First-principles data

Q: What does DFT (r2SCAN) give for Th2Ni3S2 (Cmcm)?
A: The cell volume per atom is 18.8 Å³/atom.

Task: estimate the r2SCAN+rVV10 result for RbMn₂AsS (Cmmm, #65).
Answer: total magnetic moment per atom 0.00 μB/atom

Q: What does hybrid DFT (HSE06) give for barite-type EuSO$_4$?
A: The bandgap calculated with the HSE06 hybrid functional is 4.19 eV.

Q: What does DFT (r2SCAN) give for monoclinic ThSc$_2$S$_4$ (C2/m, monoclinic)?
A: The density is 4.77 g/cm³, the energy of cohesion is 5.86 eV per atom and the Fermi-level density of states is 0.413 per eV per atom.

Q: What does r2SCAN linear response, Monte Carlo give for tetragonal TcCsP (P4/nmm, tetragonal)?
A: The Néel temperature from linear-response theory is 99 K.

Q: What does DFT (r2SCAN) give for Li13Ni2N5 (P-3m1)?
A: The calculated energy band gap is 0.36 eV.

Task: estimate the r2SCAN+U result for monoclinic MoFe$_3$Li$_2$O$_8$ (C2, monoclinic).
Answer: formation energy from the elements -1.86 eV per atom

When NaCl (Fm-3m) is measured, the volume is 22.19 Å³/atom (diffraction).
Task: estimate the DFT (r2SCAN) result for NaCl (Cmmm).
Answer: cell volume per atom 38.2 Å³/atom

Task: estimate the r2SCAN+U result for He2NiFeF6 (P4/mmm).
Answer: highest magnetic moment on any atom 4.03 μ_B and unsigned degree of spin polarisation at E$_F$ 100 %

Task: estimate the DFT (r2SCAN) result for cubic BiAuLi$_2$ (F$\bar{4}$3m, cubic).
Answer: total magnetic moment per atom 0.00 μB/atom

Q: What does r2SCANh give for rhombohedral ordered Ga$_{0.5}$Al$_{0.5}$As (R3m, rhombohedral)?
A: The calculated direct band gap is 2.00 eV, the density is 4.51 g/cm³ and the formation energy with respect to competing phases is 2 meV/atom.

Task: estimate the DFT (r2SCAN) result for triclinic FeNaS$_2$ (P1, triclinic).
Answer: density 2.66 g/cm³, formation energy with respect to competing phases 65 meV/atom and energy of cohesion 3.75 eV per atom